Calculated properties

Within r2SCAN, InAl2As2Sb in I-4m2 is found to have a volume of 26.8 Å³ per atom.
Within PET-OMAD-S (machine-learned potential), γ-MgAgSb (at 6 gigapascals) is found to have a volume of 20.8 Å³ per atom. When MgAgSb (I-4c2) at ambient pressure is measured, the volume is 22.27 Å³/atom (diffraction).
AlN (at 2 gigapascals) was studied in PBEsol, where its volume equals 10.4 Å³ per atom. Experiment gives AlN (P63mc) at ambient pressure a volume of 10.43 Å³/atom (diffraction).
Nb2C in P-3m1, trigonal (at 6 gigapascals) was studied in r2SCAN, where its volume equals 13.8 Å³ per atom.
Within optB88-vdW, rorisite (CaFCl) in P4/nmm, tetragonal ((001) plane strained biaxially by -1.5%) is found to have a volume of 16.9 Å³ per atom. In experiments on unstrained CaFCl (P4/nmm), the volume is 17.23 Å³/atom (diffraction).
Within LDA, CaNi2Si2 in I4/mmm, tetragonal is found to have a volume of 14.5 Å³ per atom.
AuCu2In in P3m1, trigonal was studied in rVV10, where its volume equals 17.2 Å³ per atom.
tetragonal WB was studied in PBE, where its volume equals 10.5 Å³ per atom. Measurements on WB (I41/amd) find a volume of 10.27 Å³/atom (diffraction).
TiW2 in I4/mmm, tetragonal was studied in PBEsol, where its volume equals 15.6 Å³ per atom.
NaTaN2 in R-3m, rhombohedral ((11-20) plane strained biaxially by -2.4%) was studied in PBEsol, where its volume equals 11.3 Å³ per atom.
YP in Fm-3m, cubic was studied in LDA, where its volume equals 21.4 Å³ per atom. Measurements on it find a volume of 22.69 Å³/atom (diffraction).
ScInN2 in P4/mmm, tetragonal was studied in PET-OMat-S (machine-learned potential), where its volume equals 12.3 Å³ per atom.